Simulation summary

Task: estimate the PBE+U result for Na2MnTlF7 in Ima2.
Answer: lattice parameter along the a axis 11.06 angstrom, lattice constant b 7.835 angstrom and cell parameter along the c axis 7.823 angstrom

Task: estimate the MACE-MPA-0 (machine-learned potential) result for TiMoRu3Co3 in P-4m2.
Answer: bulk modulus K 227 GPa

Task: estimate the r2SCAN+rVV10 result for h-BN in P63/mmc (+1.5% uniaxial strain along [1-100]).
Answer: theoretical Eg (direct) 4.084 eV
Experimentally, BN (hexagonal (layered), P63/mmc) has a smallest direct gap of 6.42 eV (film, 300 K, photocurrent excitation spectroscopy).

Q: What does r2SCAN+SOC give for ScRuGa2 in Fm-3m?
A: The E_f is -0.6 eV per atom.

Task: estimate the PBEsol result for Sc2TiSiO7 in Cm.
Answer: lattice parameter along the a axis 6.402 angstrom, lattice constant b 8.669 angstrom, cell parameter along the c axis 4.952 angstrom, ρ_calc 3.429 g/cm^3, mean nearest-neighbor separation 1.778 angstrom and lattice angle β of the conventional cell 101.7 °

Task: estimate the PBEsol result for Ge2SiC in Cm.
Answer: volume per atom 17 Å^3/atom

Q: What does PBE give for NbVO5 in Cc (uniaxial [001] strain of +3%)?
A: The volume per atom is 12 Å^3/atom.

Q: What does LDA give for TaMnB4 in Pmmm?
A: The density of states within about 0.4 eV of the Fermi energy is 0.407 states/eV per atom and the largest atomic spin magnetic moment is 1.794 Bohr magnetons.